CrSb2 in Pnnm | PBE+U (remark: in its own antiferromagnetic order) | net magnetic moment: 0.00 μB per atom [expt.: CrSb2 (I4/mcm): saturation moment per atom 0.4 μB (saturation moment)]
gaspéite (nickelous carbonate) | r²SCAN+U, at 300 K with vibrations | volume: 9.1 Å³ per atom [expt.: volume 9.05 Å³/atom (diffraction)]
TiOCl (titanium(III) oxide chloride) in No. 59 | vdW-DF-cx | isotropic shear modulus: 27.9 GPa | isotropic Young's modulus: 65.1 GPa | isotropic Poisson's ratio: 0.168 | elastic constant C11: 145 GPa | elastic constant C12: -1.5 GPa | elastic constant C13: 9.8 GPa
skutterudite iridium triantimonide | MS2 | lattice constant a: 9.287 Å [expt.: a = 9.253 Å]
CoB (cobalt monoboride) in No. 62 | r²SCAN+D3 | calculated band gap: 0.00 eV [expt.: band gap 0 eV (a metal, no gap)]
Co3Sn2S2 in R-3m | HSE06 | lattice constant a: 5.456 Å | lattice constant c: 13.325 Å [expt.: a = 5.367 Å (rhombohedral)]
Na<sub>2</sub>SrGeS<sub>4</sub> in No. 161 | optB86b-vdW | formation energy: -1.27 eV per atom
vacancy-ordered double perovskite rubidium hexabromotellurate(IV) in No. 225 | r²SCAN0 | calculated band gap: 3.33 eV [expt.: optical gap 2.0 eV (300 K, diffuse reflectance)]
TbFeO3 in Pnma | r²SCANh | volume: 11.2 Å³ per atom [expt.: volume 11.39 Å³/atom (diffraction)]
tetragonal europium(III) vanadate in No. 141 | r²SCAN0 | net magnetic moment: 1.00 μB per atom
orthorhombic Bi₂ZnB₂O₇ (bismuth zinc oxyborate) in Pba2, orthorhombic | vdW-DF-cx | isotropic shear modulus: 46.1 GPa | isotropic Young's modulus: 120 GPa | isotropic Poisson's ratio: 0.307 | elastic constant C11: 171 GPa | elastic constant C12: 70.7 GPa | elastic constant C13: 70.8 GPa
rock salt strontium monoxide | LDA | formation energy: -3.08 eV per atom [expt.: formation enthalpy -141.1 kcal/mol, or -3.059 eV/atom (298 K)]